DFT results

[DFT-HSE06] Heusler Pd₂HfIn: enthalpy of formation = -0.83 eV/atom
[LAK] fluorite-type HgF₂: enthalpy of formation = -1.70 eV/atom [experiment: formation enthalpy = -422.6 kJ/mol (cubic, 298 K)]
[BEEF-vdW, with its ensemble's spread] orthorhombic CrB: enthalpy of formation = -0.51 eV/atom [experiment: formation enthalpy = -75.31 kJ/mol (298 K)]
[HSEsol] monoclinic Sr₂CaWO₆: enthalpy of formation = -2.93 eV/atom
[DFT-r2SCAN] Cs2CdSn3Se8 (P212121): enthalpy of formation = -0.80 eV/atom
[LAK] cubic erbium cadmium sulfide Er₂CdS₄ (Fd3̄m): enthalpy of formation = -1.98 eV/atom
[LAK] orthorhombic thallium lead iodide TlPbI₃ (Cmcm): enthalpy of formation = -0.81 eV/atom
[HSE06+D3] NaAlGe (P4/nmm): enthalpy of formation = -0.24 eV/atom
[HSEsol] jacobsite (MnFe₂O₄): enthalpy of formation = -1.89 eV/atom [experiment: formation enthalpy = -1229 kJ/mol (298 K)]
[r²SCAN+D3] orthorhombic thallium copper tin sulfide Tl₂Cu₂SnS₄ (Ibam): enthalpy of formation = -0.41 eV/atom
[revPBE+D3] orthorhombic Ag₂Nb(S₂)(P₂S₆) (Pnma): enthalpy of formation = -0.40 eV/atom
[revTPSS] monoclinic LaPO₄ (P2₁/c): enthalpy of formation = -3.06 eV/atom [experiment: formation enthalpy = -1994 kJ/mol (powder, 298 K, oxide melt solution calorimetry)]
[RPBE] monoclinic yttrium molybdenum oxide Y₂Mo₄O₁₅ (P2₁/c): enthalpy of formation = -2.37 eV/atom
[r²SCAN+D4] tetragonal CsAuBr₃ perovskite (I4/mmm): enthalpy of formation = -1.02 eV/atom
[BEEF-vdW, with its ensemble's spread] full-Heusler Co₂FeGe: enthalpy of formation = -0.15 eV/atom [experiment: formation enthalpy = -46 kJ/mol, or -0.12 eV per atom (give or take 0.022, at 298 K, by direct synthesis calorimetry)]
[revPBE] monoclinic Cs₃Nb₂AsSe₁₁ (Cc): enthalpy of formation = -0.75 eV/atom